| compound | space group | case | functional | average volume per atom [Å³ per atom] | experiment |
|---|---|---|---|---|---|
| Mg2Pb3S4Se | Imm2 | - | DFT (PBEsol) | 23.1 | - |
| tetragonal tin dioxide | #137 | - | PW91 | 11.9 | SnO2 (P42/mnm): volume = 11.91 Å³/atom (diffraction) |
| orthorhombic silicon carbide | #44 | -3% biaxial strain in the (001) plane | GFN1-xTB (tight binding) | 11.3 | unstrained SiC (R3m): volume = 10.36 Å³/atom (diffraction) |
| trigonal Sn2S3Se | #156 | - | PBE+D3(BJ) | 23.2 | - |
| SrF2 | Pnma | - | DFT (PBE) | 15.1 | SrF2 (Fm-3m): volume = 15.54 Å³/atom (diffraction) |
| InB3N2As2 | Pmm2 | - | rev-vdW-DF2 | 14.6 | - |
| orthorhombic YAlSe3 (yttrium aluminum selenide) | #74 | - | DFT (PBEsol) | 22.9 | - |
| cubic HfRb2I6 | - | - | DFT (PBE) | 45.9 | - |
| trigonal MgZn3O4 (magnesium zinc oxide) | #156 | -1% biaxial strain in the (10-10) plane | rigid-ion Morse (force field) | 11.6 | - |
| tetragonal Ba3ZrTi2O9 (barium zirconium titanium oxide) | #99 | - | DFT (PBEsol) | 13.3 | - |
| Li2SO4 | Fddd | - | r2SCAN meta-GGA | 10.0 | Li2SO4 (P21/c): volume = 11.70 Å³/atom (diffraction) |
| TaSi5C6 | P3m1 | - | DFT (PBEsol) | 11.0 | - |
| tetragonal Mg2CdZnO4 (magnesium cadmium zinc oxide) | #123 | -2% biaxial strain in the (110) plane | DFT (PBEsol) | 10.4 | - |
| cubic intermetallic AuSn2 | #225 | - | DFT-LDA | 24.2 | AuSn2 (Pbca): volume = 23.72 Å³/atom (diffraction) |
| hexagonal ZrReSe4 (zirconium rhenium selenide) | #187 | +0.8% uniaxial strain along [11-20] | PBE+D3(BJ) | 21.9 | - |
| trigonal MgCdZnTe3 (magnesium cadmium zinc telluride) | #156 | - | DFT (PBEsol) | 25.3 | - |
| bismuth-I | - | - | PET-MAD-S 1.6 (machine-learned potential) | 36.8 | volume = 34.99 Å³/atom (4 K, diffraction) |
| hexagonal HfZrN2 (hafnium zirconium nitride) | #187 | P-6m2 order with 17% unlike pairs | DFT (PBE) | 11.9 | - |
| orthorhombic SnGe9 (tin germanide) | #44 | +1.6% uniaxial strain along [001] | PET-MAD-S 1.6 (machine-learned potential) | 24.3 | - |
| β′-RuNb | - | - | DFT (PBE) | 16.0 | volume = 15.88 Å³/atom (diffraction) |
| WMoSe4 | P-6m2 | - | r2SCAN+rVV10 | 20.7 | - |
| millerite (nickel(II) sulfide) | #160 | - | DFT (PBE) | 13.9 | volume = 14.02 Å³/atom (diffraction) |
| monoclinic MgCd3Zn2O6 (magnesium cadmium zinc oxide) | #8 | +0.8% biaxial strain in the (001) plane | SevenNet-l3i5 (machine-learned potential) | 14.6 | - |
| tetragonal hafnia | #137 | +2% uniaxial strain along [001] | DFT (PBE) | 11.5 | unstrained HfO2 (P21/c): volume = 11.53 Å³/atom (diffraction) |
| cubic thallium hexachlorostannate | #225 | - | r2SCAN meta-GGA | 27.9 | volume = 27.53 Å³/atom (diffraction) |
| monoclinic As4O3S3 | #5 | - | r2SCAN+D3(BJ)-ATM | 20.6 | - |
| YHF | F-43m | - | MACE-MPA-0 (machine-learned potential) | 13.7 | - |
| Zr3TiO6Se2 | Pm | at 3 GPa | DFT-LDA | 13.9 | - |
| orthorhombic Co2OSeI2 | #25 | - | rev-vdW-DF2 | 20.5 | - |
| TaAs | I41md | -1% biaxial strain in the (001) plane | MACE-MPA-0 (machine-learned potential) | 17.3 | - |
| Cu2ZrWO6 | R-3 | - | DFT (PBEsol) | 11.2 | - |
| trigonal GaAlSb2 (gallium aluminum antimonide) | #156 | - | DFT (PBE) | 30.1 | - |